monoclinic ZrSiC2 [Cm], -2% uniaxial strain along [001] by GGA-PBE → V/N 12 Å³ per atom
tetragonal SrBaZr2O6 [P4/mmm], +0.75% uniaxial strain along [100] by rigid-ion Morse (force field) → V/N 15 Å³ per atom
alpha-elemental tin [Fd-3m], -1.6% uniaxial strain along [001] by GGA-PBEsol → V/N 35 Å³ per atom [lab value: unstrained Sn (Fd-3m): volume 34.19 Å³/atom (diffraction)]
tetragonal Ba2PbSnO6 [P4/mmm], -3% biaxial strain in the (001) plane by GGA-PBE → V/N 15 Å³ per atom
hexagonal NbMoCo6 [P-6m2], at 2.5 GPa by GGA-PBEsol → V/N 11 Å³ per atom
rhombohedral Co3PdSi4 [R3], +1% biaxial strain in the (10-10) plane by PET-OMat-S (machine-learned potential) → V/N 12 Å³ per atom
tetragonal LiBiSn2O6 [P4/mmm] by GGA-PBE (remark: doubtful) → V/N 13 Å³ per atom
orthorhombic ordered Cd0.25Zn0.75S [Amm2] by SevenNet-0 (machine-learned potential) → V/N 23 Å³ per atom
monoclinic TiVO4 [P2] by GGA-PBE → V/N 20 Å³ per atom
monoclinic GeSi2N4 [Cc], -1% biaxial strain in the (010) plane by GFN1-xTB (tight binding) → V/N 11 Å³ per atom
orthorhombic Ta3CN2 [Imm2] by GGA-PBEsol → V/N 11 Å³ per atom
GeSi4 [R3m], +1.5% biaxial strain in the (0001) plane by GGA-PBEsol → V/N 21 Å³ per atom
trigonal CsW3Cl9 [P-3], -1.6% biaxial strain in the (0001) plane by PET-MAD-S 1.6 (machine-learned potential) → V/N 27 Å³ per atom
tetragonal diniobium pentoxide [I4/mmm], at 2 GPa by r²SCAN (remark: doubtful) → V/N 19 Å³ per atom [lab value: Nb2O5 (C2/c) at ambient pressure: volume 11.91 Å³/atom (diffraction)]
trigonal Al2NP [P3m1] by MACE-MPA-0 (machine-learned potential) → V/N 15 Å³ per atom
sphalerite zinc monoselenide by revPBE → V/N 25 Å³ per atom [lab value: volume 22.76 Å³/atom (diffraction)]
hexagonal mercury(II) sulfide [P63/mmc] by PBE+D3(BJ) → V/N 21 Å³ per atom [lab value: HgS (F-43m): volume 25.05 Å³/atom (diffraction)]
cubic CdAgZn2 [Fm-3m] by MACE-MPA-0 (machine-learned potential) → V/N 17 Å³ per atom
trigonal Cd3Se2Te [P3m1] by PET-MAD-S 1.6 (machine-learned potential) → V/N 31 Å³ per atom
Ir2AgCuAl12 [P3m1] by GGA-PBEsol → V/N 16 Å³ per atom
orthorhombic ordered Ta0.25Nb0.75N [Pmm2], +1.5% uniaxial strain along [010] by CHGNet 0.3.0+D3(BJ) (machine-learned potential) → V/N 11 Å³ per atom
tetragonal Sc4YN5 [I4/mmm] by r²SCAN → V/N 12 Å³ per atom
rhombohedral ordered In0.6Ga0.4As [R3m], +0.8% biaxial strain in the (11-20) plane by LDA → V/N 26 Å³ per atom
hexagonal cadmium monosulfide [P63mc] by GGA-PBE → V/N 26 Å³ per atom [lab value: CdS (F-43m): volume 24.81 Å³/atom (diffraction)]